crystal & space group & case & functional & remark & result & expt. \\
\hline
ilmenite-type GeO$_{3}$Zn & #148 & point defect Au$_\text{Ge}$, 1 out of 8 & r2SCAN0 & - & computed largest spacing between adjacent energy levels near the Fermi level 3.315 eV; computed energy gap between occupied and unoccupied states 3.315 eV; cell spin magnetic moment 1 μB; max. atomic spin moment m$_{s}$ 0.404 μB & - \\
monoclinic In$_{2}$Mg$_{3}$O$_{8}$Sn & #8 & - & optB86b-vdW & - & computed largest spacing between adjacent energy levels near the Fermi level 1.500 eV; computed energy gap between occupied and unoccupied states 1.500 eV & - \\
trigonal Cd$_{3}$Mg$_{3}$STe$_{5}$ & #156 & - & r2SCAN+D3(BJ) & - & computed largest spacing between adjacent energy levels near the Fermi level 1.051 eV; computed energy gap between occupied and unoccupied states 1.051 eV & - \\
chalcopyrite P$_{2}$SiZn & - & point defect Ru$_\text{Zn}$, 25% Ru-doped & HSE06 hybrid DFT & - & computed largest spacing between adjacent energy levels near the Fermi level 0.209 eV; computed energy gap between occupied and unoccupied states 0.000 eV & undoped P2SiZn (chalcopyrite, I-42d): band gap = 2.07 eV (pseudodirect) \\
monoclinic IrP$_{2}$ & #14 & point defect Fe$_\text{Ir}$, 1 out of 12 & HSE06 hybrid DFT & - & computed largest spacing between adjacent energy levels near the Fermi level 1.197 eV; computed energy gap between occupied and unoccupied states 0.000 eV & undoped IrP2 (P21/c): optical gap = 1.1 eV (298 K) \\
CsGaS3 & P21/c & In substituting for Ga, 1 in 8 & HSE06 hybrid DFT & - & computed largest spacing between adjacent energy levels near the Fermi level 3.568 eV; computed energy gap between occupied and unoccupied states 3.568 eV & undoped CsGaS3 (P21/c): band gap = 2.78 eV (powder, optical absorption edge) \\
triclinic Cs$_{6}$Na$_{2}$Pb$_{7}$Sb & #1 & near configuration & HSE06 hybrid DFT & - & computed largest spacing between adjacent energy levels near the Fermi level 0.435 eV; computed energy gap between occupied and unoccupied states 0.435 eV & - \\
tetragonal MgP$_{2}$ & #96 & point defect Te$_\text{P}$ (site 1 of 2), 1 out of 32 & HSE06 hybrid DFT & doubtful: the k-mesh, or the interpolation on it, may be too coarse & computed largest spacing between adjacent energy levels near the Fermi level 1.563 eV & - \\
trigonal Bi$_{2}$Ca$_{2}$Se$_{5}$ & #164 & point defect Cd$_\text{Bi}$, 1 out of 8 & rVV10 & - & computed largest spacing between adjacent energy levels near the Fermi level 0.909 eV; computed energy gap between occupied and unoccupied states 0.000 eV & - \\
moissanite-6H (CSi) & - & - & PBE0 & - & computed largest spacing between adjacent energy levels near the Fermi level 3.649 eV; computed energy gap between occupied and unoccupied states 3.649 eV & band gap = 2.86 eV (6H, 300 K) \\
trigonal Cd$_{2}$Hg$_{3}$S$_{6}$Zn & #156 & point defect V$_\text{S}^{0}$ (site 5 of 6), simulation box of 48 atoms & HSE06 hybrid DFT & - & computed largest spacing between adjacent energy levels near the Fermi level 1.343 eV; computed energy gap between occupied and unoccupied states 1.343 eV & - \\
tetragonal Cl$_{4}$Fr$_{2}$Mn & #139 & point defect O$_\text{Cl}$ (next to 2 Mn), 1 out of 16 & r2SCAN meta-GGA & - & computed largest spacing between adjacent energy levels near the Fermi level 1.342 eV; computed energy gap between occupied and unoccupied states 1.342 eV & - \\
Mg2InCr3S8 & R-3m & V substituting for Cr, 1 in 6 & HSE06 hybrid DFT & not the ground state & computed largest spacing between adjacent energy levels near the Fermi level 1.822 eV; computed energy gap between occupied and unoccupied states 1.822 eV; cell spin magnetic moment 17 μB; max. atomic spin moment m$_{s}$ 2.994 μB & - \\
O$_{3}$SiZn ilmenite & - & point defect Ge$_\text{Si}$, 25% Ge-doped & DSH & - & computed largest spacing between adjacent energy levels near the Fermi level 7.107 eV; computed energy gap between occupied and unoccupied states 7.107 eV & - \\
hexagonal perovskite Ba$_{5}$Nb$_{4}$O$_{15}$ & - & point defect Ga$_\text{Nb}$ (3-fold site), 1 out of 4 & DSH & doubtful & computed largest spacing between adjacent energy levels near the Fermi level 2.322 eV & undoped Ba5Nb4O15 (P-3m1): band gap = 3.59 eV (powder, UV-vis diffuse reflectance) \\
rhombohedral Al$_{6}$As$_{7}$B & #160 & point defect V$_\text{B}^{0}$, simulation box of 56 atoms & HSE06 hybrid DFT & doubtful: the k-mesh, or the interpolation on it, may be too coarse & computed largest spacing between adjacent energy levels near the Fermi level 0.437 eV; computed energy gap between occupied and unoccupied states 0.118 eV & - \\